Simulation summary

According to HSE06, Ba₂SeH₂ (space group I4/mmm, tetragonal) (+0.8% uniaxial strain along [100]) has a lattice constant c of 13.79 Å, a density of 4.860 g/cm³, a mean distance to the nearest neighbour of 2.805 Å, a shortest distance from Ba to its first shell of neighbours of 2.631 Å, a longest distance from Ba to its first shell of neighbours of 2.639 Å and a mean transverse strain of -0.138 %. According to HSE06, RbFeO6I (space group P312) (at 5 GPa) has a lattice constant c of 6.048 Å, a density of 4.712 g/cm³, a mean distance to the nearest neighbour of 1.961 Å, a shortest distance from Fe to its first shell of neighbours of 1.865 Å, a longest distance from Fe to its first shell of neighbours of 1.865 Å and a change in volume of -7.894 %. At the HSE06 level, AlScMgTe₄ (space group I4̄, tetragonal) (+0.5% uniaxial strain along [110]) shows a lattice constant c of 12.58 Å, a density of 4.131 g/cm³, a mean distance to the nearest neighbour of 2.681 Å, a shortest distance from Sc to its first shell of neighbours of 2.799 Å, a longest distance from Sc to its first shell of neighbours of 2.801 Å and a mean transverse strain of -0.146 %. According to r2SCAN, TiAl2 (space group I41/amd) (-2.4% biaxial strain in the (100) plane) has a lattice constant c of 23.57 Å, a density of 3.714 g/cm³, a mean distance to the nearest neighbour of 2.684 Å, a shortest distance from Ti to its first shell of neighbours of 2.667 Å, a longest distance from Ti to its first shell of neighbours of 2.988 Å and a strain normal to the (100) plane of 1.537 %. In experiments on unstrained TiAl2 (I41/amd), a = 3.967, c = 24.297 Å and the density is 3.512 g/cm³ (X-ray density). At the r2SCAN level, BiInAu₂ (space group P4/mmm, tetragonal) (-2.25% uniaxial strain along [100]) shows a lattice constant c of 5.811 Å, a density of 12.19 g/cm³, a mean distance to the nearest neighbour of 2.901 Å, a shortest distance from Au to its first shell of neighbours of 2.901 Å, a longest distance from Au to its first shell of neighbours of 2.905 Å and a mean transverse strain of 1.119 %. According to PBEsol, Au₂Pt₉Mn (space group P4/mmm, tetragonal) (+1.5% biaxial strain in the (100) plane) has a lattice constant c of 12.02 Å, a density of 19.97 g/cm³, a mean distance to the nearest neighbour of 2.736 Å, a shortest distance from Mn to its first shell of neighbours of 2.701 Å, a longest distance from Mn to its first shell of neighbours of 2.764 Å and a strain normal to the (100) plane of -2.062 %. According to PBEsol, HfBa₂GeO₆ (space group P4/mmm, tetragonal) (-2% uniaxial strain along [100]) has a lattice constant c of 7.945 Å, a density of 7.927 g/cm³, a mean distance to the nearest neighbour of 2.120 Å, a shortest distance from O to its first shell of neighbours of 1.865 Å, a longest distance from O to its first shell of neighbours of 2.050 Å and a mean transverse strain of 0.476 %. According to r2SCAN, Pd₆PTe₂ (space group I4mm, tetragonal) (remark: doubtful) has a lattice constant c of 19.80 Å. At the r2SCAN level, AgRhF₆ (space group R3̄, rhombohedral) (remark: doubtful) shows a lattice constant c of 14.51 Å. According to r2SCAN, Al₈Au (space group I4/mmm, tetragonal) (-1.5% biaxial strain in the (100) plane) has a lattice constant c of 3.917 Å, a density of 4.881 g/cm³, a mean distance to the nearest neighbour of 2.783 Å, a shortest distance from Al to its first shell of neighbours of 2.774 Å, a longest distance from Al to its first shell of neighbours of 2.874 Å and a strain normal to the (100) plane of 1.054 %. According to HSE06, CuBS2 (space group I-42d) (-1.6% biaxial strain in the (100) plane) has a lattice constant c of 8.805 Å, a density of 4.138 g/cm³, a mean distance to the nearest neighbour of 2.014 Å, a shortest distance from S to its first shell of neighbours of 1.922 Å, a longest distance from S to its first shell of neighbours of 1.933 Å and a strain normal to the (100) plane of 1.590 %. Measurements on unstrained CuBS2 (I-42d) find a = 5.044, c = 8.947 Å (powder X-ray diffraction). At the r2SCAN level, AuIr₃Y₄ (space group P4/mmm, tetragonal) (+1% uniaxial strain along [100]) shows a lattice constant c of 14.31 Å, a density of 11.28 g/cm³, a mean distance to the nearest neighbour of 2.970 Å, a shortest distance from Y to its first shell of neighbours of 2.939 Å, a longest distance from Y to its first shell of neighbours of 3.455 Å and a mean transverse strain of -0.379 %. According to HSE06, 2H-AlCuO₂ (space group P6₃/mmc, hexagonal) (+0.8% uniaxial strain along [11-20]) has a lattice constant c of 11.30 Å, a density of 5.066 g/cm³, a mean distance to the nearest neighbour of 1.876 Å, a shortest distance from Cu to its first shell of neighbours of 1.866 Å, a longest distance from Cu to its first shell of neighbours of 1.866 Å and a mean transverse strain of -0.120 %. As measured, unstrained AlCuO2 (P63/mmc) has a = 2.858, c = 11.293 Å (diffraction). As measured, unstrained AlCuO2 (rhombohedral, R-3m) has a density of 5.104 g/cm³ (X-ray). According to HSE06, Y3Sc3Al2N8 (space group R3m) (-1.5% uniaxial strain along [1-100]) has a lattice constant c of 62.74 Å, a density of 5.067 g/cm³, a mean distance to the nearest neighbour of 2.216 Å, a shortest distance from N to its first shell of neighbours of 2.112 Å, a longest distance from N to its first shell of neighbours of 2.362 Å and a mean transverse strain of 0.405 %. According to HSE06, Bi₄Pt₄Ti₃ (space group I4̄2m, tetragonal) (+2% biaxial strain in the (100) plane) has a lattice constant c of 12.60 Å, a density of 11.63 g/cm³, a mean distance to the nearest neighbour of 2.675 Å, a shortest distance from Pt to its first shell of neighbours of 2.611 Å, a longest distance from Pt to its first shell of neighbours of 2.792 Å and a strain normal to the (100) plane of -2.356 %. At the r2SCAN level, Sn₃Au₃CuAg (space group P3m1, trigonal) (+3% biaxial strain in the (10-10) plane) shows a lattice constant c of 11.29 Å, a density of 10.83 g/cm³, a mean distance to the nearest neighbour of 2.745 Å, a shortest distance from Ag to its first shell of neighbours of 2.806 Å, a longest distance from Ag to its first shell of neighbours of 2.833 Å and a strain normal to the (10-10) plane of -4.693 %. According to r2SCAN+D3(BJ), C2H9N11O8 (space group C2/c) (remark: doubtful: two programs disagree under rVV10) has a lattice constant c of 12.66 Å. In experiments on it, a = 11.892, b = 8.131, c = 13.038 Å (295 K, X-ray diffraction, on the paper's own axes). According to r2SCAN, MgHf2Ni4Al (space group P-3m1) (-0.5% biaxial strain in the (10-10) plane) has a lattice constant c of 7.911 Å, a density of 9.235 g/cm³, a mean distance to the nearest neighbour of 2.509 Å, a shortest distance from Ni to its first shell of neighbours of 2.463 Å, a longest distance from Ni to its first shell of neighbours of 2.800 Å and a strain normal to the (10-10) plane of 0.494 %. At the r2SCAN+D3(BJ) level, ZrTi₂SeTe₅ (space group P3m1, trigonal) (remark: doubtful) shows a lattice constant c of 19.68 Å. According to r2SCAN, Sn₆SSe₄Te (space group P3m1, trigonal) (remark: doubtful) has a lattice constant c of 21.43 Å. According to r2SCAN, trirutile V₂WO₆ (+0.75% uniaxial strain along [100]) has a lattice constant c of 8.854 Å, a density of 6.685 g/cm³, a mean distance to the nearest neighbour of 1.937 Å, a shortest distance from O to its first shell of neighbours of 1.928 Å, a longest distance from O to its first shell of neighbours of 2.014 Å and a mean transverse strain of -0.286 %. Experimentally, unstrained V2WO6 (P42/mnm) has a density of 6560 kg/m³. Experimentally, unstrained V2WO6 (trirutile, P42/mnm) has a = 4.629, c = 8.912 Å (X-ray powder diffraction). According to HSE06, CsNa2SbSe4 (space group I-42m) (+0.8% uniaxial strain along [100]) has a lattice constant c of 9.276 Å, a density of 3.716 g/cm³, a mean distance to the nearest neighbour of 2.747 Å, a shortest distance from Se to its first shell of neighbours of 2.478 Å, a longest distance from Se to its first shell of neighbours of 2.478 Å and a mean transverse strain of -0.273 %. According to r2SCAN, NaLaTi2O6 (space group P4/mmm) (+1% biaxial strain in the (100) plane) has a lattice constant c of 7.905 Å, a density of 4.951 g/cm³, a mean distance to the nearest neighbour of 2.094 Å, a shortest distance from La to its first shell of neighbours of 2.666 Å, a longest distance from La to its first shell of neighbours of 2.739 Å and a strain normal to the (100) plane of -0.631 %. At the r2SCAN level, BiPtTlO₆ (space group P312, trigonal) (+0.8% biaxial strain in the (10-10) plane) shows a lattice constant c of 4.700 Å, a density of 9.726 g/cm³, a mean distance to the nearest neighbour of 2.051 Å, a shortest distance from Bi to its first shell of neighbours of 2.133 Å, a longest distance from Bi to its first shell of neighbours of 2.141 Å and a strain normal to the (10-10) plane of -0.685 %. According to r2SCAN+D3(BJ), C2H7N3O2 (space group P-1) (at 2 GPa) (remark: doubtful: two programs disagree under rVV10) has a lattice constant c of 8.253 Å. When C2H7N3O2 (P-1) is measured, a = 4.345, b = 6.295, c = 8.543 Å (single crystal, 293 K, single-crystal X-ray diffraction, on the paper's own axes). According to HSE06, K₂CaSe₂ (space group P3̄m1, trigonal) (+0.8% biaxial strain in the (10-10) plane) has a lattice constant c of 8.207 Å, a density of 2.851 g/cm³, a mean distance to the nearest neighbour of 3.091 Å, a shortest distance from Ca to its first shell of neighbours of 3.124 Å, a longest distance from Ca to its first shell of neighbours of 3.167 Å and a strain normal to the (10-10) plane of -0.726 %. According to HSE06, BiOsCa₂O₆ (space group R3̄, rhombohedral) (remark: doubtful: two programs disagree under PBEsol) has a lattice constant c of 13.91 Å. At the r2SCAN level, Cu₂BaO₂ (space group I4₁/amd, tetragonal) (+2% uniaxial strain along [100]) (remark: doubtful) shows a lattice constant c of 9.988 Å and a shortest distance from Ba to its first shell of neighbours of 2.599 Å. In the lab, unstrained Cu2BaO2 (I41/amd) shows a = 5.722, c = 10.064 Å (diffraction). According to PBEsol, Al₂CaS₄ (space group I422, tetragonal) (+1.6% uniaxial strain along [100]) has a lattice constant c of 5.852 Å, a density of 2.472 g/cm³, a mean distance to the nearest neighbour of 2.366 Å, a shortest distance from Ca to its first shell of neighbours of 2.993 Å, a longest distance from Ca to its first shell of neighbours of 3.061 Å and a mean transverse strain of -0.433 %. According to r2SCAN+rVV10, ordered In₀.₂₅Ga₀.₇₅P (space group P3m1, trigonal) (-2% biaxial strain in the (10-10) plane) has a lattice constant c of 12.68 Å, a density of 4.475 g/cm³, a mean distance to the nearest neighbour of 2.347 Å, a shortest distance from In to its first shell of neighbours of 2.451 Å, a longest distance from In to its first shell of neighbours of 2.502 Å and a strain normal to the (10-10) plane of 1.265 %. At the r2SCAN level, Zn₂CuMgSe₄ (space group I4̄2m, tetragonal) (+1% uniaxial strain along [100]) shows a lattice constant c of 11.51 Å, a density of 4.819 g/cm³, a mean distance to the nearest neighbour of 2.431 Å, a shortest distance from Cu to its first shell of neighbours of 2.398 Å, a longest distance from Cu to its first shell of neighbours of 2.398 Å and a mean transverse strain of -0.439 %. According to HSE06, In₂AgLiSe₄ (space group I4̄, tetragonal) (+2% biaxial strain in the (100) plane) has a lattice constant c of 12.02 Å, a density of 4.953 g/cm³, a mean distance to the nearest neighbour of 2.603 Å, a shortest distance from In to its first shell of neighbours of 2.605 Å, a longest distance from In to its first shell of neighbours of 2.611 Å and a strain normal to the (100) plane of -2.645 %.